compound; space group; system; theory; theoretical band gap [eV]; measured
ordered Cs0.5K0.5Cl; R-3m; under biaxial strain of +1% in the (0001) plane, other dimensions fixed; GW (G₀W₀@PBE); 7.62; -
CuBiO2; R-3m; -; LDA; 0.00; -
MgGeO3; R-3; with the lattice vectors of MgTiO3; PBE; 3.21; unstrained MgGeO3 (Pbca): optical gap 5.68 eV (polycrystal, 295 K, diffuse reflectance)
TiO2; P42/nmc; with the lattice vectors of HfO2; WC; 1.73; unstrained TiO2 (phase not stated): band gap 3.0 eV (298 K)